Computed values

At the GFN1-xTB (tight binding) level, AlGa5P6 in P3m1, No. 156 (+1% axial strain in the [1-100] direction) shows a volume of 22.5 Å³/atom.
When ZnPt3 (Pm-3m) is measured, the volume is 14.75 Å³/atom (diffraction). According to PBEsol, Cu3Au-type ZnPt3 has a volume of 14.6 Å³/atom.